pyrite-type PtP2 (No. 205)
functional: MS-PBEl
volume: 15.5 Å^3/atom
lab value: volume 15.40 Å³/atom (diffraction)